Computed values

compound & symmetry & system & theory & E$_{form}$ [eV atom⁻¹] & experiment \\
\hline
PdPtSe$_{4}$ & Pca2$_{1}$ & (2+2) SL & r2SCAN & -0.23 & - \\
Pd$_{4}$Ag$_{2}$ZnHg & P4/mmm & (1+1) SL & SCAN & -0.22 & - \\
B2 RuAl & Pm$\bar{3}$m & - & PBEsol & -0.62 & formation enthalpy = -124 kJ/mol, or -0.643 eV per atom (give or take 0.017, by direct synthesis calorimetry) \\
MnFe$_{3}$ & P4/mmm & - & MACE-MPA-0 (machine-learned potential) & 0.06 & - \\